Simulation summary

When a 2D slab of monoclinic Cl3V (#12) (1L nanosheet) is calculated with HSE06+D3(BJ), the ionization energy is 7.92 eV.
When a (001)-oriented surface of monoclinic CsF2Tl (#12) (5.4 Å thick film) is calculated with hybrid DFT (HSE06), the ionization energy is 6.20 eV.
We ran MS1 on the (010) surface of CsInBr3 (P-1) (15.0 Å film) and found that its ionization energy is 5.92 eV.
We ran DFT (r2SCAN) on a (11-20)-oriented surface of hexagonal Br2INa (#194) (4.6 Å thick film) and found that its ionization energy is 6.76 eV.
When a (100)-oriented surface of orthorhombic Cu2GeSe2Te (#44) (4.0 Å thick film) is calculated with DFT-PBEsol, the ionization energy is 4.70 eV.
When a (001)-oriented surface of monoclinic AgCaS3Y (#11) (8.8 Å thick film) is calculated with DFT-PBEsol, the ionization energy is 5.14 eV.
We ran DFT-PBEsol on a (001)-oriented surface of padmaite (BiPdSe) (6.4 Å thick film) and found that its ionization energy is 4.68 eV.
When a (100)-oriented surface of monoclinic Ca3HfN6Zr2 (#12) (7.0 Å thick film) is calculated with vdW-DF3-opt2, the ionization energy is 3.51 eV.
When a 2D slab of orthorhombic Pd2Se3 (#63) (2-layer stack) is calculated with DFT (LDA), the ionization energy is 4.88 eV.
When a (001)-oriented surface of perovskite CaO3Pb (8.5 Å thick film) is calculated with DFT (r2SCAN), the ionization energy is 6.28 eV.
We ran DFT-PBEsol on a (11-20)-oriented surface of trigonal O6PbRaTe (#149) (8.3 Å thick film) and found that its ionization energy is 6.81 eV.
We ran DFT-PBEsol on a (001)-oriented surface of monoclinic Ba2N3Nb (#15) (6.6 Å thick film) and found that its ionization energy is 3.56 eV.
When a 2D slab of rhombohedral Bi2O4Sr (#166) (2-layer stack) is calculated with rVV10, the ionization energy is 4.60 eV.
When a (100)-oriented surface of orthorhombic ordered Ga0.5Al0.5Sb (#31) (4.3 Å thick film) is calculated with DFT-PBEsol, the ionization energy is 5.24 eV.
Experimentally, CsK2Sb (Fm-3m) has an ionisation energy of 1.9 eV (film, photoemission threshold). When a (110)-oriented surface of bialkali antimonide CsK2Sb (12.1 Å thick film) is calculated with DFT (LDA), the ionization energy is 2.78 eV.
We ran hybrid DFT (HSE06) on a (10-10)-oriented surface of hexagonal ordered Sn0.5Ge0.5 (#186) (H-terminated 11.2 Å slab) and found that its ionization energy is 4.71 eV.
When the (110) surface of NiBiO4 (I41md) (4.7 Å film) is calculated with WC, the ionization energy is 6.60 eV.
We ran rVV10 on a 2D slab of orthorhombic F4Zr (#68) (1L nanosheet) and found that its ionization energy is 10.00 eV.
We ran DFT-PBEsol on a (110)-oriented surface of cubic CsLiO4Se (#216) (14.4 Å thick film) and found that its ionization energy is 6.58 eV.
We ran DFT (r2SCAN) on the (110) surface of Cd2OS (I-42d) (3.9 Å film) and found that its ionization energy is 6.05 eV.
When a film, in (11-20) orientation, of BiLiSn3Te5 (around 9 Å in thickness, indices relative to the ordered structure's axes, outermost Sn exchanged for Pb) is calculated with hybrid DFT (HSE06), the ionization energy is 4.54 eV.
We ran hybrid DFT (HSE06) on a (100)-oriented surface of monoclinic AgF6FeK (#5) (11.8 Å thick film) and found that its ionization energy is 8.84 eV.
We ran WC on a (010)-oriented surface of orthorhombic O3TiZn (#36) (13.7 Å thick film) and found that its ionization energy is 5.94 eV.
When a (001)-oriented surface of cubic AuPSr (#198) (9.8 Å thick film) is calculated with hybrid DFT (HSE06), the ionization energy is 4.04 eV.